Cr5Ge3 (I4/mcm) by vdW-DF3-opt2 (remark: in its own antiferromagnetic order) -> magnetic moment per atom 0.00 Bohr magnetons per atom
lacunar spinel GaV4S8 (F-43m) by DFT (LDA) -> lattice parameter along the a axis 9.419 angstrom [measured: a = 9.665 Å (295 K, synchrotron powder X-ray diffraction)]
Ca5(BO3)3F (Cm) by r2SCAN+D3 -> lattice parameter along the a axis 8.097 angstrom, b 15.979 angstrom, lattice constant c 3.518 angstrom, angle β between lattice vectors a and c 100.76 degrees [measured: a = 8.129, b = 16.051, c = 3.539 Å (diffraction structure determination, on the paper's own axes)]
NaCl-type SrO by DFT-PBE (remark: of the electrons alone, at long wavelengths) -> refr. index 1.95, linear birefringence 0.000 [measured: refractive index 1.87 (average index)]